## BaSnO$_{2}$ (Cmc2$_{1}$)
HSE06@PBE results
calculated E$_{g}$: 2.02 eV

## MgZnSe2 (Cm), +1.6% biaxial strain in the (100) plane, other dimensions held
LAK results
calculated E$_{g}$: 2.83 eV

## NbSTe (P-6m2)
vdW-DF-C09 results
calculated E$_{g}$: 0.00 eV

## ordered GaP$_{0.5}$As$_{0.5}$ (P3m1)
HSE06 results
calculated E$_{g}$: 1.96 eV
measured: GaP0.5As0.5 (alloy, F-43m): band gap 2.0 eV (300 K)

## 1T-niobium diselenide, -3% biaxial strain in the (0001) plane
optB88-vdW results
calculated E$_{g}$: 0.00 eV
measured: unstrained NbSe2 (2H, P63/mmc): band gap 0 eV (a metal, no gap)

## Mg$_{3}$CTe (Pm-3m), -1.2% biaxial strain in the (001) plane
PBEsol+D3(BJ) results
calculated E$_{g}$: 0.76 eV

## InGaAlAs$_{3}$ (P3m1), -0.75% uniaxial strain along [11-20]
r²SCAN results
calculated E$_{g}$: 0.42 eV

## WHfS4, sheet
WC results
calculated E$_{g}$: 0.00 eV

## Pt2CuAu (Fm-3m)
LDA results
calculated E$_{g}$: 0.00 eV

## BaSrZr2O6 (Imm2)
GGA-PBEsol results
calculated E$_{g}$: 3.40 eV

## wurtzite cadmium sulphide
HSE06@PBE results
calculated E$_{g}$: 2.19 eV
measured: band gap 2.42 eV (hexagonal)

## GeSi$_{2}$ (Imm2)
GW (G0W0 from PBE) results
calculated E$_{g}$: 0.99 eV